Calculated properties

Task: estimate the r2SCAN+rVV10 result for ordered AgTe0.5S1.5 (#36).
Answer: calculated energy gap 1.49 eV

Q: What does HSE06 hybrid DFT give for BaLuF5 (#123)?
A: The calculated energy gap is 8.75 eV.

Task: estimate the HSE06 hybrid DFT result for ScAuGe (#216).
Answer: calculated energy gap 0.50 eV

Task: estimate the HSEsol result for Cs2CuInBr6 (#225).
Answer: calculated energy gap 0.57 eV

Task: estimate the HSE06 hybrid DFT result for (C3H3N3)2(I2) (P-1).
Answer: calculated energy gap 2.53 eV

Q: What does r2SCAN meta-GGA give for B-type Nd2O3 (remark: 4f levels left out)?
A: The calculated energy gap is 4.10 eV.
In experiments on Nd2O3 (P-3m1), the band gap is 4.4 eV.

Task: estimate the r2SCAN+rVV10 result for BaCaBe4N4 (I422).
Answer: calculated energy gap 2.03 eV

Q: What does r2SCAN+rVV10 give for (H3O)2Ca(SO4)2 (#5)?
A: The calculated energy gap is 5.30 eV.

Task: estimate the r2SCAN+rVV10 result for Ti3Ta2Tc3 (#99).
Answer: calculated energy gap 0.00 eV

Q: What does DD-RSH-CAM with spin-orbit coupling give for Ba5Lu2Hf5O18 (#143)?
A: The calculated energy gap is 6.68 eV.

Q: What does r2SCAN meta-GGA give for Mg5Fe2H12 (Cm)?
A: The calculated energy gap is 0.59 eV.

Q: What does HSE06 hybrid DFT give for CrPS4 (#12)?
A: The calculated energy gap is 2.21 eV.
When it is measured, the optical gap is 1.4 eV (optical absorption edge).

Q: What does r2SCAN+rVV10 give for KV2OF5 (#74)?
A: The calculated energy gap is 0.00 eV.

Task: estimate the r2SCAN+rVV10 result for GdClF (#160).
Answer: calculated energy gap 0.66 eV

Q: What does HSE06 hybrid DFT give for CaAc2HfO6 (#146)?
A: The calculated energy gap is 5.72 eV.

Q: What does HSE06 hybrid DFT give for HfSnO4 (Cmmm)?
A: The calculated energy gap is 4.15 eV.